Calculated properties

RbBS₃ in P2₁/c, No. 14 / GGA-PBE / calculated min. direct gap: 2.34 eV
EuZrS3 in Pnma / r2SCAN+U, with Eu²⁺ and U = 5 eV / position of the lowest unoccupied 4f level (r2SCAN+U): 10.0 eV / r2SCAN+U energy of the highest occupied 4f state: -0.2 eV
CsNaPdH₂ in Cmcm, No. 63 / r²SCAN / volume per atom: 20.9 Å3/atom
WMoCl6 in R3 / r2SCAN+U+rVV10 / theoretical density: 4.24 g/cm3 / energy above the lowest-energy combination of other phases: 0 meV atom⁻¹
V₄GaSiSb₂ in I4/mcm, No. 140 / r²SCAN / net spin moment: 0.00 μ_B/atom
CsKO in R3̄m, No. 166 / rev-vdW-DF2 / theoretical density: 3.71 g/cm3 / energy above the lowest-energy combination of other phases: 9 meV atom⁻¹
cubic double perovskite Sr₂NiWO₆ / r2SCAN+U / largest local moment: 1.71 Bohr magnetons / μ_0M_s: 0.00 T / energy of the lowest non-ferromagnetic order relative to the ferromagnetic state: -15 meV per magnetic atom; vs lab value: Sr2NiWO6 (tetragonal B-site ordered double perovskite, I4/m): ordered moment 1.9 μB (for Ni, 1.5 K, neutron powder diffraction)
L12 CrNi₃ in Pm3̄m, No. 221 / r²SCAN / largest local moment: 2.56 Bohr magnetons / μ_0M_s: 0.59 T / modulus of the electron spin polarization P(E_F): 89 % / energy of the lowest non-ferromagnetic order relative to the ferromagnetic state: 23.3 meV per magnetic atom
YbNi₄As₂ in P4₂/mnm, No. 136 / r²SCAN / theoretical density: 9.63 g/cm3 / crystal binding energy relative to isolated atoms: 4.37 eV per atom / density of states at the Fermi level: 0.89 per eV per atom
LaMn₂Al₂B in P4/mmm, No. 123, non-spin-polarized / GGA-PBE / theoretical density: 5.52 g/cm3 / crystal binding energy relative to isolated atoms: 4.49 eV per atom / density of states at the Fermi level: 0.95 per eV per atom
beta-Li₃PO₄ / G0W0 from r2SCAN, before the exciton / one-shot GW bandgap before subtracting the exciton binding energy: 9.90 eV
CuBS₂ in P2₁/c, No. 14 / GGA-PBE / net spin moment: 0.00 μ_B/atom
(SCl3)(PCl6) in P3 / r2SCAN+D4 / net spin moment: 0.00 μ_B/atom
K₃As₇ in P6₃, No. 173 / r2SCAN+rVV10 / ΔE_f: -0.41 eV per atom
NiCrO4 in Cmcm / HSE / ΔE_f: -1.47 eV per atom
LaFe₄As₂ in P4₂/mnm, No. 136 / r²SCAN / net spin moment: 1.54 μ_B/atom
TlSrO₂Cl in C2/m, No. 12 / r²SCAN / net spin moment: 0.00 μ_B/atom
BaNbF₇ in P2₁/m, No. 11 / r²SCAN / theoretical density: 4.61 g/cm3 / crystal binding energy relative to isolated atoms: 5.37 eV per atom
NaSi₂BO₆ in P1, No. 1 / r²SCAN / net spin moment: 0.00 μ_B/atom
CdNi₂O₄ in I4₁/amd, No. 141 / r2SCAN+U+rVV10 / current spin polarization along the optimal direction: 0.0 % / maximal altermagnetic spin-splitting energy: 0.00 eV / avg. altermagnetic splitting ΔE_avg: 0.000 eV / energy of the lowest non-altermagnetic order relative to the lowest altermagnetic order: -2.0 meV per magnetic atom
LiPbCl₃ in Pnma, No. 62 / r2SCAN+rVV10 / ΔE_f: -1.68 eV per atom
Ca₂MnSF₄ in P6₃/mmc, No. 194 / r2SCAN+U / volume per atom: 15.6 Å3/atom
NaNbS₂ in P6₃/mmc, No. 194 / rev-vdW-DF2 / volume per atom: 17.8 Å3/atom; vs lab value: volume 17.81 Å³/atom (diffraction)
NbPt₃ in P6₃/mmc, No. 194 / GGA-PBE / bulk modulus B_0: 251 GPa